Computed values

1. BeRbSb in P6̄m2, hexagonal: LDA (VWN) (remark: doubtful: the result may owe much to the strain of another method's geometry) theoretical minimum vertical band gap 0.712 eV
2. HgPbS₂ in P4̄m2, tetragonal: HSE06 theoretical bandgap 1.21 eV
3. Au₂InO₆Sc in P2/m, monoclinic: r2SCAN (remark: without LO-TO splitting) ω_max(Γ) 766 cm-1
4. CeFeGe₃ in I4mm, tetragonal: SCAN+rVV10 theoretical bandgap 0.00 eV; vs experiment: band gap = 0 eV (a metal, no gap)
5. CaIrRuSn2 in I-4m2: PBEsol K_0 102 GPa
6. AlB₂Ga₂P₅ in R3m, rhombohedral: HISS volume per atom 16.5 Å³ per atom
7. GeSi₃TaW in Amm2, orthorhombic: PBEsol K_0 202 GPa
8. CaCu₂SiTe₄ in I4̄2m, tetragonal: optB88-vdW directional harmonic mean hole mass ⟨1/m_h*⟩⁻¹ 0.506 m₀
9. Ba₂O₅W in Pnma, orthorhombic, uniaxial [001] strain of +3%, laterally clamped: r2SCAN E_strained − E_unstrained 6.303 meV per atom, σ (uniaxial, tension positive) 4.096 GPa
10. Cd₂HgMg₃Te₆ in P3m1, trigonal: LDA directional harmonic mean hole mass ⟨1/m_h*⟩⁻¹ 0.202 m₀
11. Mg₃S₂Se₃TeZn₃ in Cm, monoclinic: PBEsol K_0 55 GPa
12. Hf₂Mo in I4/mmm, tetragonal: WC density of states N(E) averaged over approximately E_F ± 0.2 eV 1.410 states/eV per atom, average Fermi velocity 3.274 10⁵ m/s
13. Ga₂NSb in Pmc2₁, orthorhombic, uniaxial strain ε = -1.2% along [100]: HISS density of states N(E) averaged over approximately E_F ± 0.2 eV 0.107 states/eV per atom, E_strained − E_unstrained 1.113 meV per atom, σ (uniaxial, tension positive) -1.529 GPa
14. ordered WSe₀.₅S₀.₅Te in P1, triclinic: SCAN (remark: doubtful: it includes the strain energy of another functional's geometry) WSeTe–WSTe mixing energy (Pm endmembers as reference) 1.843 meV per atom
15. ordered NbRhSb₀.₂₅As₀.₇₅ in P4̄3m, cubic: PBEsol lowest optical phonon frequency at Γ (imaginary shown as negative) 56.09 cm-1
16. Au₃Te₄V in P4̄3m, cubic: vdW-DF Poisson's ratio (Voigt–Reuss–Hill average) 0.343, longitudinal wave speed c_L in a polycrystal 2.429 km/s, transverse acoustic velocity v_T in polycrystalline form 1.188 km/s, θ_D from elastic constants 123.8 K
17. GaSe₃Sn in P3̄1m, trigonal: rVV10 density of states N(E) averaged over approximately E_F ± 0.2 eV 0.107 states/eV per atom
18. ordered Ag₂In₀.₅Ga₀.₅O₄ in I4̄, tetragonal: MACE-MPA-0 (machine-learned potential) highest Gamma-point phonon wavenumber of the calculated cell 532.7 cm-1
19. δ-AuSn in P63/mmc, +1.2% biaxial strain in the (0001) plane: PET-OMat-S (machine-learned potential) lowest optical phonon frequency at Γ (imaginary shown as negative) 39.25 cm-1
20. ScNi4In in F-43m: HSE06 volume per atom 13.3 Å³ per atom
21. GaAsS4 in I-4: HSE06 (remark: doubtful) directional harmonic mean hole mass ⟨1/m_h*⟩⁻¹ 0.633 m₀
22. Bi₂PdPt₂ in R3̄m, rhombohedral: TPSS (remark: doubtful: it includes the strain energy of another functional's geometry) heat of formation -0.16 eV per atom
23. Hf₃N₂S₂Sc in P3m1, trigonal: r2SCAN resistivity ρ at 300 K 39.9 μΩ-cm
24. CdCu₂SSiTe₃ in Cm, monoclinic: r2SCAN volume per atom 25.5 Å³ per atom
25. Co2PtPdSi2 in P4mm: HSE06 (remark: without LO-TO splitting) ω_max(Γ) 446 cm-1
26. CdI2-type titanium ditelluride, uniaxial [11̄00] strain of +1.5%, laterally clamped: LDA (remark: without LO-TO splitting) ω_max(Γ) 273 cm-1
27. ordered Sr₀.₇₅Ca₀.₂₅Br₂ in I4/mmm, tetragonal: WC lowest optical phonon frequency at Γ (imaginary shown as negative) 39.64 cm-1
28. ordered PbGe₀.₅Sn₀.₅ in P4̄m2, tetragonal: LDA volume per atom 33.7 Å³ per atom
29. HfP₆Sc₃Zr₂ in C2/m, monoclinic: r²SCAN+rVV10+SOC volume per atom 18.3 Å³ per atom
30. V2Nb3N5 in P-6m2: PBEsol K_0 339 GPa
31. RbMoSeO6 in P312, +2% uniaxial strain along [11-20]: OFR2 density of states N(E) averaged over approximately E_F ± 0.2 eV 0.193 states/eV per atom, E_strained − E_unstrained 1.358 meV per atom, σ (uniaxial, tension positive) 2.063 GPa
32. AlMoV₄ in P4/mmm, tetragonal: r2SCAN resistivity ρ at 300 K 35.0 μΩ-cm